Calculated properties

Calculations on CsCl-type nickel monoaluminide with rev-vdW-DF2 (remark: without LO-TO splitting) yield a highest zone-center phonon frequency of 291 cm⁻¹.
With r²SCAN, we obtain for RuPt intermetallic (#123) (+1.6% isotropic strain within the (001) plane) (remark: without LO-TO splitting) a highest zone-center phonon frequency of 198 cm⁻¹.
Calculations on In2PAs (#115) with GGA-PBEsol (remark: without LO-TO splitting) yield a highest zone-center phonon frequency of 299 cm⁻¹.
With GGA-PBE, we obtain for InAlAsSb (#25) (remark: without LO-TO splitting) a highest zone-center phonon frequency of 317 cm⁻¹.
Calculations on rock-salt YBi (Fm-3m) with GGA-PBEsol (remark: without LO-TO splitting) yield a highest zone-center phonon frequency of 147 cm⁻¹.
With MACE-MPA-0 (machine-learned potential), we obtain for the barium titanium tantalum oxide Ba2TiTaO6 (#123) (remark: without LO-TO splitting) a highest zone-center phonon frequency of 485 cm⁻¹.
Calculations on cinnabar (mercury(II) sulfide) (#154) with PBE+D3(BJ) (remark: without LO-TO splitting) yield a highest zone-center phonon frequency of 322 cm⁻¹. In the lab, it shows a highest zone-centre phonon of 342 cm⁻¹ (Raman and infrared spectroscopy).
With PBEsol+U, we obtain for the strontium cadmium zinc arsenide SrCdZnAs2 (#156) (+3% isotropic strain within the (0001) plane) (remark: without LO-TO splitting) a highest zone-center phonon frequency of 181 cm⁻¹.
With PBE+D3(BJ), we obtain for the tungsten molybdenum sulfide WMoS4 (#187) (at 4 GPa) (remark: without LO-TO splitting) a highest zone-center phonon frequency of 477 cm⁻¹.
Calculations on InGa3Sb2N6 (#156) with PET-OMAD-S (machine-learned potential) (remark: without LO-TO splitting) yield a highest zone-center phonon frequency of 686 cm⁻¹.
With MACE-MPA-0 (machine-learned potential), we obtain for the lithium cobalt oxide LiCo2O3 (#15) (remark: without LO-TO splitting) a highest zone-center phonon frequency of 467 cm⁻¹.
With PBE+D3(BJ), we obtain for the indium gallium sulfide InGaS2 (#164) (remark: without LO-TO splitting) a highest zone-center phonon frequency of 323 cm⁻¹.